Computed values

Q: What does r2SCAN meta-GGA give for hexagonal BeSrSi (P6_3/mmc)?
A: The E_f is -0.33 eV per atom.

Q: What does r2SCAN meta-GGA give for monoclinic Tm2C3N6?
A: The E_f is -0.95 eV per atom.

Task: estimate the r2SCAN meta-GGA result for tetragonal Sn2ZnIrLa (P4/nmm).
Answer: calculated density 9.22 g/cm³, E_compound − E_competing phases 15 meV per atom, crystal binding energy relative to isolated atoms 4.44 eV per atom and DOS at the Fermi level 0.42 per eV per atom

Task: estimate the r2SCAN+rVV10 result for Sr2ThP2 (P-3m1).
Answer: largest site-resolved magnetic moment 0.06 μB, magnetic polarization J 0.02 T and absolute spin polarisation at the Fermi level 10 %

Q: What does VASP (PBE, k-mesh) give for OV⁰ (Sn cap) in cubic SiC at strain ε = (+0.1, +0.1, +2)%?
A: The photon energy of the ZPL is 1.052 eV, the Huang-Rhys factor S is 1.24 and the radiative lifetime is 70.5 ns.

Q: What does VASP (PBEsol) give for InAs incorporating 47% GaAs and 10^18.45 cadmium atoms per cm³, grown at 500 °C with anion share 0.2 under a hydrogen pressure of 10^−1 bar and subsequently heat-treated at 400 °C (remark: an upper limit)?
A: The common logarithm of the compensating charge per cubic centimetre is 12.

Q: What does HSE06 hybrid DFT give for Na2ZrI6 (R-3)?
A: The calculated energy gap is 2.64 eV.

Q: What does r2SCAN meta-GGA give for triclinic Sn3Sc4O12 (P-1)?
A: The magnetization M is 0.00 Bohr magnetons per atom.

Task: estimate the r2SCAN+rVV10 result for the (111) surface plane of cubic ZnOsLa2 (Fm-3m).
Answer: surface formation energy 0.83 J m⁻²

Task: estimate the r2SCAN meta-GGA result for NbRuAs (P-62m).
Answer: largest site-resolved magnetic moment 0.22 μB, magnetic polarization J 0.11 T, absolute spin polarisation at the Fermi level 48 % and E(lowest non-FM order) − E(FM) 6 meV per magnetic atom

Q: What does GGA-PBEsol give for orthorhombic InLiCO4 (Pnma)?
A: The calculated density is 4.85 g/cm³.

Q: What does r2SCAN meta-GGA give for Eu2O2Br (I4/mmm)?
A: The calculated density is 6.54 g/cm³, the E_compound − E_competing phases is 64 meV per atom, the crystal binding energy relative to isolated atoms is 5.26 eV per atom and the DOS at the Fermi level is 1.35 per eV per atom.

Q: What does r2SCAN meta-GGA give for Mg3Rh8Tl4Sn3 (P4/mmm)?
A: The calculated density is 10.85 g/cm³, the E_compound − E_competing phases is 28 meV per atom, the crystal binding energy relative to isolated atoms is 4.13 eV per atom and the DOS at the Fermi level is 0.29 per eV per atom.

Task: estimate the PBEsol, fully quasi-harmonic result for perovskite KMgF3 (Pm-3m).
Answer: average linear CTE at 300 K from full quasi-harmonic PBEsol calculations 22.5 10⁻⁶/K

Q: What does VASP (PBEsol with hybrid band edges) give for Be-doped BP (10^19.8 cm⁻³) grown at 1100 °C with an anion share of 0.45?
A: The decimal logarithm of the hole number density per cubic centimetre is 19.76, the acceptor energy level is 0.0792 eV, the log₁₀ of the solute saturation concentration in cm⁻³ is 18.96 and the dopant supersaturation is 0.459 eV.

Task: estimate the GGA-PBE result for NC–Si–NH–Si–OH dimers.
Answer: sum of the strain and steric energies 0.10 eV per dimer

Q: What does r2SCAN+rVV10 give for monoclinic CuYCaCl6 (C2)?
A: The volume per atom is 26.6 Å3/atom.

Task: estimate the r2SCAN meta-GGA result for rhombohedral Mg2CuO2F (R-3m).
Answer: volume per atom 11.6 Å3/atom

Q: What does an optimally tuned hybrid (PBE-based) give for tetragonal Be4Sr3N4Te (I4/mcm)?
A: The SR exact-exchange weight from optimal tuning is 37.6 % and the Wannier spread Ω of the orbital used for tuning is 3.25 Å².

Task: estimate the r2SCAN+D4 result for GeI2 (Pmmn).
Answer: volume per atom 36.5 Å3/atom
Experimentally, GeI2 (P-6m2) has a volume of 32.94 Å³/atom (diffraction).

Task: estimate the r2SCAN meta-GGA result for rock salt LaSb (Fm-3m).
Answer: E_f -1.53 eV per atom
Measurements on LaSb (Fm-3m) find a formation enthalpy of -70.8 kcal/mol (NaCl type).

Task: estimate the DFT code (r2SCAN) result for InSe with a GaSe content of 20% and cadmium doping of 10^15 cm⁻³, for a growth temperature of 325 °C and an anion share of 1 (remark: an upper limit).
Answer: common logarithm of the compensating charge per cubic centimetre 12

Q: What does r2SCAN meta-GGA give for tetragonal Sn4PdRh2Mg2 (I-4m2)?
A: The calculated energy gap is 0.00 eV.

Task: estimate the r2SCAN meta-GGA result for hexagonal AlHf5Ge3 (P6_3/mcm).
Answer: calculated density 11.43 g/cm³, E_compound − E_competing phases 121 meV per atom, crystal binding energy relative to isolated atoms 5.82 eV per atom and DOS at the Fermi level 0.57 per eV per atom